Simulation summary

DFT-HSE06 gives NaLiScMnSe4 (space group P2/m) a net magnetic moment of 0.50 μB per atom.
DFT-HSE06 gives TaIrCoAl (space group R3m) (under biaxial strain of -3% in the (110) plane, other dimensions fixed) a net magnetic moment of 0.00 μB per atom.
DFT-PBEsol predicts that Fe2Ga (space group I4/mcm) has a net magnetic moment of 1.52 μB per atom.
WC predicts that Mn3Pt (space group Pm-3m) ((110)-plane biaxial strain: +3%) has a net magnetic moment of 0.56 μB per atom.
r²SCAN+SOC gives PdPtNi2 (space group P4/mmm) a net magnetic moment of 0.61 μB per atom.
LAK predicts that Mn2CSb (space group P63/mmc) has a net magnetic moment of 1.38 μB per atom.
DFT-r2SCAN predicts that MnAl (space group Pm-3m) ((110)-plane biaxial strain: -1.6%) has a net magnetic moment of 1.60 μB per atom.
DFT-PBEsol predicts that Ni4SnSiO8 (space group F-43m) (pressurized to 8 GPa) has a net magnetic moment of 0.57 μB per atom.
PBEsol+U predicts that EuAgSeF (space group P4/nmm) (+3% [110] uniaxial strain) has a net magnetic moment of 1.75 μB per atom.
optB86b-vdW predicts that Ni3TeO6-type ScSbMn2O6 (remark: not the ground state) has a net magnetic moment of 1.00 μB per atom.
DFT-r2SCAN predicts that ScPdCoIn (space group F-43m) has a net magnetic moment of 0.30 μB per atom.
DFT-r2SCAN gives YTiInGa (space group F-43m) (on the lattice of YScInGa) a net magnetic moment of 0.47 μB per atom.
DFT (LDA) predicts that Mn2As (space group P4/nmm) (+2% uniaxial strain along [100]) has a net magnetic moment of 1.79 μB per atom.
DFT-PBEsol predicts that Co4PtNi (space group P6/mmm) (pressurized to 3 GPa) has a net magnetic moment of 1.33 μB per atom.
DFT-HSE06 gives SrCo2As2 (space group I4/mmm) (remark: doubtful: it relaxed to a cell whose proportions differ from the given one's by over 8%) a net magnetic moment of 0.41 μB per atom.
DFT (LDA) predicts that hcp Co (space group P63/mmc) (+2% [1-100] uniaxial strain) has a net magnetic moment of 1.61 μB per atom. Experimentally, unstrained Co (P63/mmc) has a saturation moment per atom of 1.72 μB (extrapolated to 0 K).
DFT-PBEsol gives Y2TiInN (space group P4/mmm) (cell parameters taken from Y2HfInN) a net magnetic moment of 0.20 μB per atom.
DFT-PBEsol gives LaMn2Ge2N (space group Cmmm) ((001)-plane biaxial strain: -2%) a net magnetic moment of 0.00 μB per atom.
DFT-r2SCAN predicts that Cs2KCuF6 (space group Fm-3m) (-2.4% biaxial strain in the (111) plane) has a net magnetic moment of 0.20 μB per atom.
TASK gives CaEr2S3 (space group P-3m1) a net magnetic moment of 0.85 μB per atom.
LDA+U gives SrEuAu2P2 (space group Imm2) a net magnetic moment of 1.17 μB per atom.
PBEsol+SOC gives Sc2Fe3Ir (space group R-3m) a net magnetic moment of 0.78 μB per atom.
r²SCAN+rVV10 predicts that Ba3NiO4 (space group R-3c) (+1.2% [11-20] uniaxial strain) has a net magnetic moment of 0.25 μB per atom.
DFT-r2SCAN gives Ba2TiMnSe6 (space group P-3m1) (remark: not the ground state) a net magnetic moment of 0.30 μB per atom.
vdW-DF2 gives Li2CrOF5 (space group Cm) a net magnetic moment of 0.11 μB per atom.
DFT-PBEsol gives wolframite-type NiWO4 ((010)-plane biaxial strain: +1.5%) (remark: not the ground state) a net magnetic moment of 0.33 μB per atom.
DFT-r2SCAN gives Mo5WCo2 (space group P-4m2) a net magnetic moment of 0.55 μB per atom.
AM05 predicts that VCuAu2 (space group I-4m2) (remark: not the ground state) has a net magnetic moment of 0.51 μB per atom.
DFT-r2SCAN gives L10 NiFe (space group P4/mmm) (under biaxial strain of +1.5% in the (110) plane, other dimensions fixed) a net magnetic moment of 1.79 μB per atom. In the lab, unstrained Fe0.5Ni0.5 (alloy, Fm-3m) shows a saturation moment per atom of 1.69 μB (experimental value quoted from Swartzendruber et al.).
DFT-HSE06 predicts that Co6SiGe (space group Fm-3m) has a net magnetic moment of 1.29 μB per atom.
DFT-HSE06 predicts that MnNi4 (space group I4/m) (remark: doubtful: it relaxed to a cell whose proportions differ from the given one's by over 8%) has a net magnetic moment of 1.42 μB per atom. In the lab, Ni0.8Mn0.2 (alloy) shows a saturation moment per atom of 0.43 μB (96 K, at elevated temperature, not extrapolated to 0 K, magnetization).
DFT-HSE06 predicts that BaCoPtP2 (space group I-4m2) has a net magnetic moment of 0.43 μB per atom.